When sodium potassium nickel fluoride (NaKNiF4) (I4mm) (+2.4% biaxial strain in the (001) plane, other dimensions held) is calculated with LDA+U, the magnetic moment per atom is 0.3 Bohr magnetons per atom.

When Hf3Zr3Al6C10 (P-3m1) (-3% uniaxial strain along [0001]) is calculated with GGA-PBEsol, the lattice parameter a is 3.343 angstrom, the unit-cell parameter c is 26.57 angstrom, the ρ is 7.044 g/cc, the average nearest-neighbor distance is 2.119 angstrom, the min. Al–1NN distance is 1.931 angstrom and the longest Al bond length in the first coordination shell is 2.048 angstrom.

When delta-HAlO2 (Pmn21) (at 5 GPa) is calculated with GGA-PBE, the static εr is 10.

As measured, In0.75Ga0.25P (P63mc) has a band gap of 1.6 eV (nanostructure, 10 K, photoluminescence assigned to band-to-band emission). We ran GGA-PBEsol on ordered In0.75Ga0.25P (Pmm2) and found that its calculated band-gap energy is 0.7 eV.

When hafnium zirconium oxide (Hf2ZrO6) (P-3m1) is calculated with r²SCAN, the calculated minimum direct band gap is 4.274 eV.

We ran TPSS on W3Mo5N8 (P-6m2) (at 5 GPa) and found that its D(E) averaged from about 0.4 eV below to about 0.4 eV above EF is 0.377 states/eV per atom.

When intermetallic CoAuZn2 (P4/mmm) is calculated with PET-OMat-S (machine-learned potential), the K0 is 132 GPa.

When ordered GaTe0.5Se0.5 (P-6m2) is calculated with PET-MAD-S 1.6+D3(BJ) (machine-learned potential), the C44 is 8.27 GPa and the polycrystalline Poisson's ratio ν (Hill average) is 0.245.

When ordered GaP0.8As0.2 (R3m) is calculated with GGA-PBE, the lattice parameter a is 3.926 angstrom, the unit-cell parameter c is 48.08 angstrom, the ρ is 4.249 g/cc, the average nearest-neighbor distance is 2.391 angstrom, the min. P–1NN distance is 2.380 angstrom and the longest P bond length in the first coordination shell is 2.397 angstrom.

When copper zinc selenide (CuZnSe2) (R3m) (+2% biaxial strain in the (0001) plane) is calculated with GGA-PBE, the D(E) averaged from about 0.2 eV below to about 0.2 eV above EF is 0.563 states/eV per atom, the average vF is 4.047 10⁵ m/s, the elastic strain energy is 5.737 meV/atom and the half-trace of the in-plane stress tensor (compression negative) is 2.082 GPa.

In the lab, Si2N2O (Cmc21) at ambient pressure shows a volume of 11.76 Å³/atom (diffraction). We ran DFT-LDA on sinoite (Si2N2O) (at 16 GPa) and found that its atomic volume is 10 A^3/atom.

When PbHfO3 (perovskite, Pbam) is measured, the band gap is 3.4 eV (optical measurement). We ran GGA-PBE on cubic PbHfO3 (Pm-3m) (started as Pm-3m) and found that its calculated band-gap energy is 2.4 eV.